Calculated properties

- ordered W₀.₃₇₅Mo₀.₆₂₅ (space group Im3̄m, cubic): revTPSS near-Fermi-level density of states (DOS, window half-width ≈ 0.2 eV) 0.552 states/eV per atom
- Pt₂CuAl (space group P4mm, tetragonal): HSE06 hybrid DFT near-Fermi-level density of states (DOS, window half-width ≈ 0.2 eV) 0.262 states/eV per atom, average electron speed at the Fermi level 6.580 10⁵ m/s
- PdPtH₆ (space group R3̄, rhombohedral), +1.6% biaxial strain in the (10-10) plane, other dimensions held: GGA-PBEsol near-Fermi-level density of states (DOS, window half-width ≈ 0.2 eV) 0.132 states/eV per atom, total energy per atom referenced to zero strain 1.166 meV atom⁻¹, mean in-plane stress (negative in compression) 1.389 GPa
- Sr₂Cr₃As₂O₂ (space group I4̄m2, tetragonal): r2SCAN meta-GGA near-Fermi-level density of states (DOS, window half-width ≈ 0.2 eV) 0.351 states/eV per atom, spin polarisation in the vicinity of the Fermi level 21.61 %, largest local magnetic moment (spin contribution) 3.357 μB; vs lab value: Sr2Cr3As2O2 (I4/mmm): ordered moment 2.68 μB (for Cr, neutron powder diffraction)